Calculated properties

| compound | symmetry | theory | result | measured |
|---|---|---|---|---|
| trigonal Nd2O2Se | P-3m1, #164 | Boltzmann equation in the hybrid HSE06 | relative weight of the Wigner coherence term in κ_lat at 300 K (BTE with the HSE06 hybrid functional) 1.00 %; κ_ph anisotropy ratio (max/min, 300 K, HSE06-BTE) 1.51; κ_L along the lowest-κ direction at 300 K (HSE06, BTE) 9.29 W/(m·K); mean ratio of phonon linewidth to phonon frequency at 300 K from the Boltzmann equation with HSE06 force constants 1.30 %; average lattice thermal conductivity at 300 K (HSE06) 12.4 W/(m·K) | - |
| LaZn3As3 | Pnma | Boltzmann equation in the hybrid HSE06 | relative weight of the Wigner coherence term in κ_lat at 300 K (BTE with the HSE06 hybrid functional) 14.00 %; κ_ph anisotropy ratio (max/min, 300 K, HSE06-BTE) 2.20; κ_L along the lowest-κ direction at 300 K (HSE06, BTE) 1.18 W/(m·K); mean ratio of phonon linewidth to phonon frequency at 300 K from the Boltzmann equation with HSE06 force constants 2.80 %; average κ_L at 300 K (HSE06, BTE) 1.75 W/(m·K); average lattice thermal conductivity at 300 K for a grain size of 20 nm (HSE06) 0.920 W/(m·K) | - |
| orthorhombic CuY4Te3 | Cmmm, #65 | Boltzmann equation in the hybrid HSE06 | relative weight of the Wigner coherence term in κ_lat at 300 K (BTE with the HSE06 hybrid functional) 4.58 %; mean ratio of phonon linewidth to phonon frequency at 300 K from the Boltzmann equation with HSE06 force constants 1.16 % | - |
| wurtzite GaN | - | Boltzmann equation in the hybrid HSE06 | relative weight of the Wigner coherence term in κ_lat at 300 K (BTE with the HSE06 hybrid functional) 0.03 %; κ_ph anisotropy ratio (max/min, 300 K, HSE06-BTE) 1.02; κ_L along the lowest-κ direction at 300 K (HSE06, BTE) 231.88 W/(m·K); mean ratio of phonon linewidth to phonon frequency at 300 K from the Boltzmann equation with HSE06 force constants 0.18 %; average lattice thermal conductivity at 300 K (HSE06) 235.3 W/(m·K) | thermal conductivity 210 W/(m K) (300 K) |